Compound & Space group & Functional & Calculated band gap [eV] & measured \\
\hline
hexagonal KNbSe$_{2}$ & P6$_{3}$/mmc & G0W0 with spin-orbit coupling & 1.15 & - \\
hexagonal Ba$_{4}$Nb$_{2}$O$_{9}$ & P6$_{3}$/m & DD-RSH-CAM with spin-orbit coupling & 6.73 & - \\
tetragonal Ba$_{4}$Cu$_{4}$La$_{4}$O$_{23}$Ti$_{4}$ & P4/mmm & r²SCAN+U & 0.00 & - \\
triclinic Hf$_{2}$NZn$_{2}$ & P-1 & DFT-r2SCAN & 0.00 & - \\
Ti4GaC3 & P63/mmc & DFT-r2SCAN & 0.00 & - \\
BiTcO5 & P-1 & rev-vdW-DF2 & 1.72 & - \\
In31NbSe32 & R3m & DFT-HSE06 & 0.92 & - \\
cubic Bi$_{2}$MgS$_{4}$ & Fd-3m & DFT-HSE06 & 2.31 & - \\
monoclinic O$_{6}$SiW$_{2}$ & P2$_{1}$/c & r²SCAN+U & 1.60 & - \\
tetragonal AsNbO$_{5}$ & P4/n & an optimally tuned hybrid with spin-orbit coupling & 5.46 & - \\
hexagonal ordered CoSb$_{0.5}$As$_{0.5}$ & P-6m2 & DFT-HSE06 & 0.00 & - \\
triclinic Fe$_{5}$Ge$_{7}$Na$_{4}$O$_{24}$ & P1 & r²SCAN+U & 0.92 & - \\
SnNb6S14 & R3 & r²SCAN+rVV10 & 0.08 & - \\
tetragonal Al$_{5}$BeLi$_{4}$Mg$_{4}$NaTe$_{20}$Zn$_{5}$ & I-4 & DFT-HSE06 & 2.76 & - \\
tetragonal Cd$_{3}$Mg$_{3}$Se$_{4}$Te$_{2}$ & P-4m2 & G0W0 with spin-orbit coupling & 2.40 & - \\
Y3Ni & Pnma & DFT-r2SCAN & 0.00 & band gap 0 eV (metallic, no gap) \\